{"formula": "monoclinic FeAl2CrO6", "sg": "Pc, No. 7", "xc": "r2SCAN+U", "volume [Å³/atom]": 9.2}
{"formula": "monoclinic CsGaSe3", "sg": "P21/c, No. 14", "experiment": "volume = 32.34 Å³/atom (diffraction)", "xc": "DFT (r2SCAN)", "volume [Å³/atom]": 33.6}
{"formula": "BiBr3", "sg": "Pnma", "experiment": "BiBr3 (C2/m): volume = 36.37 Å³/atom (diffraction)", "xc": "r2SCAN+D4", "volume [Å³/atom]": 32.4}
{"formula": "LiMoGa2", "sg": "Fm-3m", "case": "no spin", "xc": "DFT (r2SCAN)", "volume [Å³/atom]": 14.6}
{"formula": "hexagonal LaY6Pd3", "sg": "P63mc, No. 186", "xc": "DFT-PBE", "volume [Å³/atom]": 27.6}
{"formula": "CsCl-type lanthanum monotelluride", "experiment": "LaTe (Fm-3m): volume = 33.22 Å³/atom (diffraction)", "xc": "r2SCAN+rVV10", "volume [Å³/atom]": 30.5}
{"formula": "cubic K3VS4 (potassium tetrathiovanadate)", "sg": "I-43m, No. 217", "experiment": "K3VS4 (Pnma): volume = 27.56 Å³/atom (diffraction)", "xc": "r2SCAN+rVV10", "volume [Å³/atom]": 27.1}
{"formula": "orthorhombic Ba2MnInO5", "sg": "Ima2, No. 46", "xc": "r2SCAN+U", "volume [Å³/atom]": 15.5}
{"formula": "LaCoSn", "sg": "P4/nmm", "xc": "DFT (r2SCAN)", "volume [Å³/atom]": 24.9}
{"formula": "trigonal Rb2TiVCl6", "sg": "P-3m1, No. 164", "xc": "r2SCAN+U", "volume [Å³/atom]": 27.1}
{"formula": "orthorhombic LiAlGeO4", "sg": "Imma, No. 74", "experiment": "LiAlGeO4 (R-3): volume = 11.98 Å³/atom (diffraction)", "xc": "DFT (r2SCAN)", "volume [Å³/atom]": 9.0}
{"formula": "orthorhombic MoRuP", "sg": "Pnma, No. 62", "xc": "DFT (r2SCAN)", "volume [Å³/atom]": 13.5}
{"formula": "tetragonal CuIn2PN4", "sg": "I-4, No. 82", "xc": "DFT (r2SCAN)", "volume [Å³/atom]": 12.3}
{"formula": "SnSe", "sg": "P-3m1", "experiment": "SnSe (Fm-3m): volume = 27.27 Å³/atom (diffraction)", "xc": "r2SCAN+rVV10", "volume [Å³/atom]": 30.3}
{"formula": "tetragonal LuCuAs2", "sg": "P4/nmm, No. 129", "xc": "DFT (r2SCAN)", "volume [Å³/atom]": 17.9}
{"formula": "orthorhombic TlCaI3", "sg": "Cmcm, No. 63", "xc": "r2SCAN+rVV10", "volume [Å³/atom]": 38.9}